Simulation summary

r2SCAN run on rhombohedral bismuth ferrite, +2% biaxial strain in the (10-10) plane finished: volume = 12.7 Å³/atom; vs observed: unstrained BiFeO3 (R3c): volume 12.40 Å³/atom (10 K, diffraction)